Cd2InSbO2 in #139, at p = 7.5 GPa | PBEsol | mean atomic volume 17.1 Å^3/atom
InGa2AlO6 in #8, -1.5% (010) biaxial strain | SevenNet-l3i5 (machine-learned potential) | mean atomic volume 11.3 Å^3/atom
cubic lead(II) titanate in #221 | optB88-vdW | mean atomic volume 12.3 Å^3/atom [measured: PbTiO3 (P4mm): volume 12.63 Å³/atom (diffraction)]
InGa3Al2As6 in #156 | PBEsol | mean atomic volume 23.6 Å^3/atom